[PBEsol] fcc Li: electronic density of states near the Fermi level (within about 0.2 eV) = 0.497 states/eV per atom, avg. Fermi velocity vF = 7.949 10⁵ m/s, directionally averaged bare plasma frequency = 6.644 eV, ⟨ρλ⟩ (orientational average) = 9.369 10⁻¹⁶ Ω m² [observed: Li (Im-3m): plasma energy 6.4 eV (by fitting optical data)]
[PBE+rVV10L] tetragonal Ti2NbCN2 in I4mm: electronic density of states near the Fermi level (within about 0.2 eV) = 0.327 states/eV per atom
[AM05] trigonal niobium vanadium silicide (NbVSi) in P3m1: electronic density of states near the Fermi level (within about 0.2 eV) = 0.613 states/eV per atom, avg. Fermi velocity vF = 4.520 10⁵ m/s
[r2SCAN] hexagonal MoRu3 intermetallic in P-6m2: electronic density of states near the Fermi level (within about 0.2 eV) = 0.925 states/eV per atom, avg. Fermi velocity vF = 4.927 10⁵ m/s, directionally averaged bare plasma frequency = 7.102 eV, in-plane Drude plasma frequency = 7.388 eV, ωp ∥ c = 6.491 eV, ⟨ρλ⟩ (orientational average) = 5.613 10⁻¹⁶ Ω m²
[PBEsol] hexagonal Ag3Rh intermetallic in P-6m2: electronic density of states near the Fermi level (within about 0.2 eV) = 0.704 states/eV per atom, avg. Fermi velocity vF = 4.733 10⁵ m/s
[LDA (VWN)] Zr2TiC3 in P-3m1: electronic density of states near the Fermi level (within about 0.2 eV) = 0.154 states/eV per atom
[PBEsol] NiAgCu2 in P4/mmm: electronic density of states near the Fermi level (within about 0.2 eV) = 0.533 states/eV per atom, arithmetic mean of the Voigt and Reuss shear moduli = 54.65 GPa, E_VRH = 147.7 GPa, second-order elastic constant C11 = 209.8 GPa, second-order elastic constant C12 = 135.6 GPa, second-order elastic constant C13 = 151.6 GPa
[PW91] C54-TiSi2: electronic density of states near the Fermi level (within about 0.2 eV) = 0.364 states/eV per atom
[PBEsol] anti-CdI2-type Ta2C, under an applied pressure of 6 GPa: electronic density of states near the Fermi level (within about 0.2 eV) = 0.238 states/eV per atom, arithmetic mean of the Voigt and Reuss shear moduli = 158.1 GPa, E_VRH = 403.1 GPa, second-order elastic constant C11 = 529.3 GPa, second-order elastic constant C12 = 187.4 GPa, second-order elastic constant C13 = 170.5 GPa
[PBE] B1 HfC, uniaxially strained by +3% along [001]: electronic density of states near the Fermi level (within about 0.2 eV) = 0.143 states/eV per atom, directionally averaged bare plasma frequency = 3.534 eV, in-plane Drude plasma frequency = 3.520 eV, ωp ∥ c = 3.560 eV, ⟨ρλ⟩ (orientational average) = 27.87 10⁻¹⁶ Ω m², basal-plane ρλ = 28.48 10⁻¹⁶ Ω m²
[PBEsol] B2 AuZn: electronic density of states near the Fermi level (within about 0.2 eV) = 0.233 states/eV per atom, avg. Fermi velocity vF = 15.21 10⁵ m/s, arithmetic mean of the Voigt and Reuss shear moduli = 24.45 GPa, E_VRH = 69.39 GPa, second-order elastic constant C11 = 150.6 GPa, second-order elastic constant C12 = 139.4 GPa [observed: C11 141.8 GPa (single crystal, ultrasonic pulse echo), C12 133.9 GPa (single crystal, experiment)]
[r2SCAN] hexagonal titanium tantalum nitride (TiTaN2) in P-6m2: electronic density of states near the Fermi level (within about 0.2 eV) = 0.438 states/eV per atom, avg. Fermi velocity vF = 3.824 10⁵ m/s, arithmetic mean of the Voigt and Reuss shear moduli = 178.4 GPa, E_VRH = 451.3 GPa, second-order elastic constant C11 = 619.2 GPa, second-order elastic constant C12 = 188.1 GPa
[revPBE] NiAs-type AuSn: electronic density of states near the Fermi level (within about 0.2 eV) = 0.326 states/eV per atom, avg. Fermi velocity vF = 11.53 10⁵ m/s
[optB88-vdW] tetragonal zirconium molybdenum carbide (ZrMoC) in I4_1md: electronic density of states near the Fermi level (within about 0.2 eV) = 0.594 states/eV per atom
[PBEsol] hexagonal CuPt intermetallic in P-6m2 (remark: doubtful): electronic density of states near the Fermi level (within about 0.2 eV) = 0.426 states/eV per atom
[r2SCAN] AlB2-type ZrB2 in P6/mmm: electronic density of states near the Fermi level (within about 0.2 eV) = 0.100 states/eV per atom, directionally averaged bare plasma frequency = 4.513 eV, in-plane Drude plasma frequency = 4.568 eV, ωp ∥ c = 4.401 eV, ⟨ρλ⟩ (orientational average) = 23.13 10⁻¹⁶ Ω m², basal-plane ρλ = 22.52 10⁻¹⁶ Ω m²
[PBEsol] hexagonal LaIn2 intermetallic in P6_3/mmc, with the lattice vectors of SrIn2: electronic density of states near the Fermi level (within about 0.2 eV) = 0.689 states/eV per atom, directionally averaged bare plasma frequency = 3.871 eV, in-plane Drude plasma frequency = 3.618 eV, ωp ∥ c = 4.333 eV, ⟨ρλ⟩ (orientational average) = 17.40 10⁻¹⁶ Ω m², basal-plane ρλ = 19.98 10⁻¹⁶ Ω m²
[PBEsol] cubic ZrC, under an applied pressure of 4 GPa: electronic density of states near the Fermi level (within about 0.2 eV) = 0.152 states/eV per atom, avg. Fermi velocity vF = 5.597 10⁵ m/s, arithmetic mean of the Voigt and Reuss shear moduli = 177.3 GPa, E_VRH = 431.1 GPa, second-order elastic constant C11 = 534.1 GPa, second-order elastic constant C12 = 111.7 GPa [observed: ZrC (Fm-3m) at ambient pressure: Young's modulus 400 GPa (298 K), C12 98.7 GPa (single crystal, 298 K, carbon-deficient, ZrC0.89 to ZrC0.94); ZrC (NaCl type, Fm-3m) at ambient pressure: shear modulus 165 GPa; ZrC (cubic, Fm-3m) at ambient pressure: C11 472 GPa (single crystal, 298 K)]
[PBEsol] MgCu2-type ZrW2: electronic density of states near the Fermi level (within about 0.2 eV) = 0.443 states/eV per atom, arithmetic mean of the Voigt and Reuss shear moduli = 90.19 GPa, E_VRH = 239.1 GPa, second-order elastic constant C11 = 332.6 GPa, second-order elastic constant C12 = 175.8 GPa, second-order elastic constant C44 = 99.03 GPa
[WC] trigonal Al3N2Sb in P3m1: electronic density of states near the Fermi level (within about 0.2 eV) = 0.169 states/eV per atom
[PBE+SOC] tetragonal zirconium titanium nitride (ZrTi3N4) in P4/mmm: electronic density of states near the Fermi level (within about 0.2 eV) = 0.410 states/eV per atom
[PBE] HfRuNiSi2 in I-4m2: electronic density of states near the Fermi level (within about 0.2 eV) = 0.479 states/eV per atom
[PBEsol] tetragonal yttrium ruthenium phosphide (YRu2P2) in I4/mmm, with the lattice vectors of YRu2Ge2: electronic density of states near the Fermi level (within about 0.2 eV) = 0.402 states/eV per atom
[LDA] D022 VPt3: electronic density of states near the Fermi level (within about 0.2 eV) = 1.005 states/eV per atom, avg. Fermi velocity vF = 2.857 10⁵ m/s, max. atomic spin moment ms = 0.000 Bohr magnetons [observed: VPt3 (phase not stated): ordered moment 1 μB (for V, 1.7 K, atomically ordered)]